First-principles data

DFT (LDA) predicts that tetragonal Ag2 Cd1 Mg1 in P4/mmm (remark: doubtful) has a mean Fermi velocity of 13.31 10⁵ m/s. DFT (PBEsol) gives AlCu in P4/nmm (remark: doubtful) a mean Fermi velocity of 9.087 10⁵ m/s. DFT (LDA) gives SiCu3 in Pm-3m (remark: doubtful) a mean Fermi velocity of 10.29 10⁵ m/s. DFT (PBEsol) predicts that L10 NiCu in P4/mmm (-2.4% biaxial strain in the (001) plane) has a mean Fermi velocity of 3.143 10⁵ m/s, an energy relative to the unstrained cell of 8.748 meV/atom and a mean in-plane stress, positive in tension of -5.885 GPa. DFT (PBEsol) predicts that cubic In1 Li1 in Fd-3m has a mean Fermi velocity of 6.219 10⁵ m/s. PBE+SOC predicts that cubic Cd3 Zn1 in Pm-3m (remark: doubtful) has a mean Fermi velocity of 12.89 10⁵ m/s. BLYP predicts that CaBi2Pb in P4/mmm (remark: doubtful) has a mean Fermi velocity of 6.482 10⁵ m/s. DFT (LDA) predicts that ZrTiGe2 in R-3m (-1.6% uniaxial strain along [0001]) (remark: doubtful) has a mean Fermi velocity of 3.910 10⁵ m/s. DFT (PBEsol) gives cubic Au3 Sn1 in Fm-3m (remark: doubtful) a mean Fermi velocity of 10.50 10⁵ m/s. WC gives tetragonal Hg2 Pt1 in P4/mmm (-1.5% uniaxial strain along [110]) (remark: doubtful) a mean Fermi velocity of 9.011 10⁵ m/s. DFT (LDA) predicts that hexagonal Ge1 Te1 in P63/mmc has a mean Fermi velocity of 6.758 10⁵ m/s and an energy relative to the rocksalt structure of 63.51 meV/atom. rev-vdW-DF2 gives TaAl in Cmmm (remark: doubtful) a mean Fermi velocity of 5.658 10⁵ m/s. DFT (PBEsol) predicts that tetragonal Bi2 Ga1 Tl1 in P4/mmm (+0.8% uniaxial strain along [100]) (remark: doubtful) has a mean Fermi velocity of 6.328 10⁵ m/s. DFT (PBE) predicts that rhombohedral Al1 Co1 Ti2 in R3m has a mean Fermi velocity of 1.991 10⁵ m/s, a spin polarisation near the Fermi level of -13.28 %, a largest spin moment on one atom of 0.354 μB, a Drude plasma energy (mean over directions) of 2.893 eV, a Drude plasma energy (in the basal plane) of 3.155 eV and a Drude plasma energy (along c) of 2.280 eV. DFT (LDA) gives hexagonal Ge1 N2 Zn1 in P-6m2 (on the lattice of ZnSiN2) a mean Fermi velocity of 4.468 10⁵ m/s. DFT (PBEsol) predicts that tetragonal Ca1 Mg1 Sn2 in P4/mmm (on the lattice of CaZnSn2) (remark: doubtful) has a mean Fermi velocity of 6.805 10⁵ m/s. DFT (r2SCAN) predicts that NiFe in R-3m (remark: doubtful) has a mean Fermi velocity of 3.622 10⁵ m/s. vdW-DF-cx predicts that cubic Al1 Co2 Fe1 in Fm-3m (+1.5% uniaxial strain along [001]) has a mean Fermi velocity of 5.942 10⁵ m/s and a largest spin moment on one atom of 2.784 μB. In experiments on CoFe0.5Al0.5 (Pm-3m), the ordered moment is 2.68 μB (film, 10 nm, for Fe, 300 K, XMCD sum rules). DFT (LDA) gives ZrTe in P-6m2 (+1.5% biaxial strain in the (0001) plane, other dimensions held) a mean Fermi velocity of 2.824 10⁵ m/s, an energy relative to the unstrained cell of 6.828 meV/atom and a mean in-plane stress, positive in tension of 3.035 GPa. MS2 predicts that AgAl in P63/mmc (on the lattice of CoAl) (remark: doubtful) has a mean Fermi velocity of 8.058 10⁵ m/s. DFT (PBEsol) gives L12 ScIn3 (remark: doubtful) a mean Fermi velocity of 5.745 10⁵ m/s. DFT (LDA) gives rhombohedral In2 N1 Sb1 in R3m (remark: doubtful) a mean Fermi velocity of 5.188 10⁵ m/s. DFT (PBE) gives cubic Ag3 Zn1 in Pm-3m a mean Fermi velocity of 11.84 10⁵ m/s. DFT (PBEsol) predicts that hexagonal Nb1 P1 in P63/mmc (started as NiAs type) (remark: doubtful) has a mean Fermi velocity of 3.045 10⁵ m/s. RPBE gives cubic Hg1 Sn1 Zn2 in F-43m a mean Fermi velocity of 11.06 10⁵ m/s. DFT (LDA) gives NbAlN2 in P-3m1 (+1.2% biaxial strain in the (0001) plane) (remark: doubtful) a mean Fermi velocity of 4.468 10⁵ m/s. DFT (PBEsol) gives hexagonal close-packed Ir (remark: doubtful) a mean Fermi velocity of 5.381 10⁵ m/s. optB88-vdW predicts that CuAu-type LiBi has a mean Fermi velocity of 13.04 10⁵ m/s. LDA+SOC predicts that B2 CuZr (+2% biaxial strain in the (111) plane, other dimensions held) has a mean Fermi velocity of 2.861 10⁵ m/s. vdW-DF2 gives Ru3Co in Pmm2 (on the lattice of Ru3Ir) (remark: doubtful) a mean Fermi velocity of 3.006 10⁵ m/s. SCAN predicts that cubic Al1 Au1 Fe1 Mn1 in F-43m has a mean Fermi velocity of 4.903 10⁵ m/s and a largest spin moment on one atom of 3.451 μB. DFT (r2SCAN) gives rhombohedral Bi1 Ge1 Mg1 P1 in R3m a mean Fermi velocity of 7.759 10⁵ m/s.